Simulation summary

rev-vdW-DF2 predicts that W2TiMoS8 [P3m1] has an average volume per atom of 18 Å3/atom.
LDA gives the tantalum tungsten carbide TaW2C2 [No. 166] a DOS near EF (about ±0.2 eV) of 0.381 states/eV per atom.
r²SCAN predicts that the zinc lutetium aluminum selenide ZnLuAlSe4 [No. 82] (remark: without LO-TO splitting) has a highest Γ-point phonon frequency of 365 cm-1.
LDA gives ClFeO4W [No. 59] (AFM ↑↑↓↓) a total magnetic moment per atom of 0.0 Bohr magnetons per atom.
GGA-PBEsol gives the La-Zn compound LaZn2 [No. 74] an average volume per atom of 21 Å3/atom. As measured, it has a volume of 23.00 Å³/atom (diffraction).
r²SCAN-L gives ordered In0.2Al0.8P0.8Sb0.2 [No. 160] an orientationally averaged effective hole mass (harmonic average) of 0.306 m_0.
PET-OMat-S (machine-learned potential) gives H2SiSr3 [No. 63] an enthalpy of formation of -0.4 eV atom⁻¹.
SG4 gives the Ca-Hg-Sn compound CaHgSn [No. 194] an average volume per atom of 26 Å3/atom.
HSE06+D3(BJ) predicts that CN6O [No. 62] (at 4 gigapascals) has an energy at which optical absorption first reaches 10 per micrometre of 4.733 eV, a power reflection coefficient at 589 nm of 11.31 %, an index of refraction at 589 nm of 2.013, an absorption index k at 589 nm of 0.000, an index of refraction at 193 nm of 1.318 and an absorption index k at 193 nm of 0.594.
MACE-MPA-0 (machine-learned potential) gives ordered Mg0.25Hg0.5Zn0.25Se [No. 39] a bulk modulus B of 44 GPa.
r²SCAN+D4 gives carbon diselenide [No. 60] (at 6 gigapascals) an average volume per atom of 21 Å3/atom.
MACE-MPA-0 (machine-learned potential) gives the Mg-Y-Co compound Mg3Y2Co2 [No. 12] (remark: without LO-TO splitting) a highest Γ-point phonon frequency of 248 cm-1.
TASK predicts that ordered Ba0.5Sr0.5Pb2O3 [No. 38] (in the BaSrSn4O6 lattice) has an orientationally averaged effective hole mass (harmonic average) of 0.669 m_0.
r²SCAN+rVV10 gives ordered In0.25Ga0.75P [No. 156] ((10-10) biaxial strain, ε = -1%) an effective mass of electrons of 0.19 m_0.
GGA-PBEsol gives the Re-Pt-Cu compound Re3Pt12Cu [No. 123] an average volume per atom of 15 Å3/atom.
GGA-PBEsol gives HgPb5Se3Te3 [No. 156] an effective mass of electrons of 0.16 m_0.